Computed values

crystal & space group & functional & result & measured \\
\hline
F8HgLi2Rh & Cmmm, orthorhombic & r2SCAN shifted to the HSE06 gap & calculated onset energy in excess of the band gap E_g 0.00 eV; direct-transition absorption onset at α = 10 × 10⁴ cm⁻¹ 4.15 eV; absorption coefficient at 589 nm from direct transitions 4.9 per μm; ideal PCE at 0.5 μm absorber thickness (direct transitions only) 16.4 % & - \\
CuO3Se & P2_1/c, monoclinic & r²SCAN & heat of formation -0.79 eV per atom & CuO3Se (orthorhombic, Pbca): formation enthalpy -431.5 kJ/mol, or -0.8944 eV/atom (298 K) \\
HfRu2Ta & Fm-3m, cubic & r²SCAN & magnitude of the Ru spin magnetic moment with spin-orbit coupling 0.17 Bohr magnetons; total spin magnetic moment with spin-orbit coupling 0.27 μB per formula unit & - \\
RbMgAcBr6 & P-31c & r2SCAN+rVV10 & modulus of the magnesium nuclear quadrupole coupling e²Qq/h 0.726 MHz; position of the highest-frequency peak in the magnesium NQR spectrum 0.218 MHz; electric field gradient V_zz at Ac 11.2 ×10²¹ V/m²; η_Q(Ac) 0.00; electric field gradient V_zz at Br -8.50 ×10²¹ V/m²; η_Q(Br) 0.86 & - \\
Pd5Pt3 & R-3m, rhombohedral & r²SCAN & second-order elastic constant C11 318 GPa; second-order elastic constant C12 174 GPa; second-order elastic constant C13 155 GPa; second-order elastic constant C33 321 GPa; second-order elastic constant C44 52.7 GPa; second-order elastic constant C14 21.6 GPa & - \\
cubic Y2O3 & Ia-3 & r²SCAN & dE_g/dP 27.0 meV/GPa; calculated band-gap deformation potential dE_g/d ln V -4.03 eV; calculated hydrostatic deformation potential of the lowest direct gap (dE/d ln V) -4.26 eV; K 149 GPa & bulk modulus 146 GPa (powder, equation of state) \\
C6H16BrN & P2_1, monoclinic & r2SCAN+rVV10 & second-order elastic constant C46 0.6 GPa & - \\
Heusler Au2InTh & - & r²SCAN & wavelength of the dip in R(λ) 480 nm; reflectivity at the dip wavelength 38 % & - \\
BiCa4NTe & Cmcm, orthorhombic & r2SCAN+rVV10 shifted to the HSE06 gap & RI at 589 nm (along a) 3.21; b-axis refractive index at 589 nm 3.06; n (E ∥ c, λ = 589 nm) 3.24 & - \\
MnO21P6Ta2 & P2_1/c, monoclinic & r2SCAN+U & 3d orbital population per Mn atom (occupied states) 5.1; DOS-weighted average of E − E_VBM over occupied Mn 3d states -1.69 eV; 5d orbital population per Ta atom (occupied states) 2.3; DOS-weighted average of E − E_VBM over occupied Ta 5d states -7.02 eV; 3p orbital population per P atom (occupied states) 1.0; DOS-weighted average of E − E_VBM over occupied P 3p states -7.28 eV & - \\
La2Pd5Ge & I4mm & r²SCAN & modulus of rigidity (G) 12.8 GPa; Young's modulus 36.5 GPa; Poisson ratio (ν) 0.42; D_calc 9.03 g/cm³; K 76.7 GPa; universal anisotropy index A^U 14 & - \\
AgGa2GeSr & Imm2, orthorhombic & r²SCAN & volume 21.2 Å^3/atom & - \\
AlInMnSe4 & I-4, tetragonal & r2SCAN+rVV10 & electron effective mass 0.33 m_e & - \\
Cs2N2Br & C2/m & r2SCAN+rVV10 shifted to the HSE06 gap & index of refraction at 589 nm along a principal axis tilted 11° from a 0.20; refractive index n at 11° from [010] (λ = 589 nm) 0.11; refractive index along c* at a wavelength of 589 nm 1.64 & - \\
Br4Hg2Pa & C2/m, monoclinic & r2SCAN+rVV10 & magnetic moment 0.00 Bohr magnetons per atom & - \\
CMoTa & P4/nmm, tetragonal & r²SCAN & electronic DOS at the Fermi energy 0.56 per eV per atom & - \\
Nb4S8Sb & P6_3/mmc, hexagonal & r²SCAN & CIELAB lightness 68; CIE a* -1; b* -1; chroma (C*_ab) 2 & - \\
Mn5Rh & Amm2, orthorhombic & r²SCAN & ρλ along the worst axis 38.9 ×10⁻¹⁶ Ω m² & - \\
Cr2Ni3O24P6Sb & R3, rhombohedral & r2SCAN+U & electric field gradient V_zz at Sb 0.30 ×10²¹ V/m²; η_Q(Sb) 0.00; modulus of the antimony nuclear quadrupole coupling e²Qq/h 3.94 MHz; position of the highest-frequency peak in the antimony NQR spectrum 1.18 MHz & - \\
BaS8Zr4 & R-3m, rhombohedral & r2SCAN+rVV10 & minimum Zr–S interatomic distance 2.57 Å; minimum Ba–S interatomic distance 3.10 Å & - \\
La2PtAu3 & Pmm2 & r²SCAN & heat of formation -0.94 eV per atom & - \\
La3GeSb & Cmcm & r2SCAN+rVV10 & second-order elastic constant C11 93.2 GPa; second-order elastic constant C12 34.4 GPa; second-order elastic constant C13 28.5 GPa; second-order elastic constant C22 53.1 GPa; second-order elastic constant C23 32.7 GPa; second-order elastic constant C33 116 GPa & - \\
Cu9Ga2Al & P4/mmm & r²SCAN & modulus of rigidity (G) 45.7 GPa; Young's modulus 125 GPa; Poisson ratio (ν) 0.36; D_calc 8.44 g/cm³; K 150 GPa; universal anisotropy index A^U 4.3 & - \\
AuGa2Pd3 & Ibam, orthorhombic & r²SCAN & average Bader volume per Pd atom 17.5 Å³; average Bader volume per Au atom 17.7 Å³; average Bader volume per Ga atom 12.3 Å³ & - \\